First-principles data

When Zr₃SiO₈ [I4̄2m] is calculated with r²SCAN (remark: doubtful: two programs disagree under PBEsol), the mean lattice thermal conductivity at 300 K is 4.030 W/(m K), the lattice thermal conductivity across the c axis at 300 K is 4.348 W/(m K), the lattice thermal conductivity along the c axis at 300 K is 3.395 W/(m K) and the mean lattice thermal conductivity at 300 K with a single isotope of each element is 4.049 W/(m K).

When Cu₂GaAlO₄ [Pmma] is calculated with GGA-PBEsol (remark: doubtful), the mean lattice thermal conductivity at 300 K is 24.87 W/(m K) and the mean lattice thermal conductivity at 300 K with a single isotope of each element is 25.27 W/(m K).

When NaBeAs [P-6m2] is calculated with GGA-PBEsol (remark: doubtful: two programs disagree under PBEsol), the mean lattice thermal conductivity at 300 K is 8.670 W/(m K), the lattice thermal conductivity across the c axis at 300 K is 11.75 W/(m K) and the mean lattice thermal conductivity at 300 K with a single isotope of each element is 8.670 W/(m K).

We ran r²SCAN on zinc-blende ZnS [F4̄3m] and found that its mean lattice thermal conductivity at 300 K is 35.38 W/(m K) and its mean lattice thermal conductivity at 300 K with a single isotope of each element is 39.90 W/(m K). In experiments on it, the thermal conductivity is 27 W/(m K) (300 K).

When InGaBP₃ [P3m1] (-2% uniaxial strain along [0001]) is calculated with PET-OMat-S+D3(BJ) (machine-learned potential), the mean lattice thermal conductivity at 300 K is 7.651 W/(m K), the lattice thermal conductivity across the c axis at 300 K is 8.177 W/(m K), the lattice thermal conductivity along the c axis at 300 K is 6.599 W/(m K) and the mean lattice thermal conductivity at 300 K with a single isotope of each element is 7.713 W/(m K).

We ran PET-OMat-S (machine-learned potential) on SiGe₄ [R3m] and found that its mean lattice thermal conductivity at 300 K is 34.67 W/(m K), its lattice thermal conductivity across the c axis at 300 K is 39.70 W/(m K) and its mean lattice thermal conductivity at 300 K with a single isotope of each element is 39.55 W/(m K).

We ran PET-MAD-S 1.6 (machine-learned potential) on B₂AsSb [R3m] (+1.5% uniaxial strain along [1-100]) and found that its mean lattice thermal conductivity at 300 K is 247.2 W/(m K), its lattice thermal conductivity across the c axis at 300 K is 291.7 W/(m K), its lattice thermal conductivity along the c axis at 300 K is 158.2 W/(m K) and its mean lattice thermal conductivity at 300 K with a single isotope of each element is 304.8 W/(m K).

We ran GGA-PBEsol on Mg₂SeS [P4/nmm] (2 + 2 superlattice) and found that its mean lattice thermal conductivity at 300 K is 7.832 W/(m K), its lattice thermal conductivity across the c axis at 300 K is 8.576 W/(m K), its lattice thermal conductivity along the c axis at 300 K is 6.345 W/(m K) and its mean lattice thermal conductivity at 300 K with a single isotope of each element is 8.020 W/(m K).